DFT results

When Mg2NiH4 (C2/m) is measured, the volume is 9.81 Å³/atom (diffraction).
Task: estimate the r2SCAN meta-GGA result for Mg2NiH4 (P-421c).
Answer: atomic volume 9.9 A^3/atom

Q: What does r2SCAN meta-GGA give for Li3FeMoO5 (No. 1)?
A: The atomic volume is 8.8 A^3/atom.

Task: estimate the r2SCAN meta-GGA result for AgCuZnO4 (Imma).
Answer: atomic volume 12.1 A^3/atom

Q: What does r2SCAN meta-GGA give for InZrTaN4 (No. 74)?
A: The atomic volume is 13.2 A^3/atom.

Q: What does r2SCAN+rVV10 give for RbCdSb (P-6m2)?
A: The atomic volume is 36.8 A^3/atom.

Q: What does r2SCAN meta-GGA give for Bi<sub>2</sub>ZnPdO<sub>6</sub> (P2<sub>1</sub>/c)?
A: The atomic volume is 12.5 A^3/atom.

Q: What does r2SCAN meta-GGA give for CsCdIn<sub>6</sub> (R-3m)?
A: The atomic volume is 33.1 A^3/atom.

Task: estimate the DFT (PBEsol) result for Na<sub>3</sub>Au (Cmme).
Answer: atomic volume 28.2 A^3/atom